First-principles data

Crystal & Symmetry & Functional & V/N [Å3/atom] & experiment \\
\hline
CaCuIn$_4$ & Cmcm & DFT-r2SCAN & 23.1 & - \\
ScPt3In2 & Cmmm & DFT-r2SCAN & 17.6 & - \\
CaLaRh5As2 & P4/mmm & DFT-r2SCAN & 17.8 & - \\
K2HgSe & Fm-3m & r2SCAN+rVV10 & 30.3 & - \\
Ca$_3$ZnGa$_2$ & P4/mmm & DFT-r2SCAN & 24.3 & - \\
DyGa$_3$ & Pm-3m & DFT-r2SCAN & 18.9 & volume 19.48 Å³/atom (diffraction) \\
Li$_2$PdF$_5$ & Cmcm & DFT-r2SCAN & 12.5 & - \\
AgGaSiSe$_4$ & I-4 & r2SCAN+rVV10 & 24.9 & - \\
PdCu$_2$Ga$_3$ & Pmc2$_1$ & DFT-r2SCAN & 14.2 & - \\
FeTa$_2$S$_6$ & C2/m & r2SCAN+rVV10 & 19.2 & - \\
Cd$_3$MnBr$_8$ & R-3m & r2SCAN+U+rVV10 & 28.4 & - \\
Zr4ZnC2Sb & P-6m2 & DFT-r2SCAN & 17.5 & - \\
CsCrVI6 & P312 & r2SCAN+U+rVV10 & 43.1 & - \\
Sn$_3$SbSe$_6$ & P2$_1$/m & r2SCAN+rVV10 & 27.1 & - \\
C$_{10}$H$_{17}$N$_3$O$_6$ & P-1 & r2SCAN+rVV10 & 8.8 & - \\
V5Ru6Sb & C2/m & DFT-r2SCAN & 14.0 & - \\
Ni3Sn2 & Pnma & DFT-r2SCAN & 14.8 & - \\
Tl2Ag2HfSe4 & C2/m & r2SCAN+rVV10 & 24.7 & - \\
C$_4$H$_{20}$N$_4$O$_6$P$_2$Zn & P2$_1$/c & r2SCAN+rVV10 & 8.0 & volume 8.36 Å³/atom (293 K, diffraction) \\
SrLaPt2 & P21/m & DFT-r2SCAN & 25.9 & - \\
SbPCl$_4$F$_6$ & P4/n & r2SCAN+rVV10 & 19.0 & - \\
MgNi$_5$P$_2$ & Immm & DFT-r2SCAN & 12.1 & - \\
C$_{15}$H$_{17}$NO$_3$ & P2$_1$ & r2SCAN+rVV10 & 8.4 & - \\
Mn$_2$Zn & Cmcm & DFT-r2SCAN & 14.3 & - \\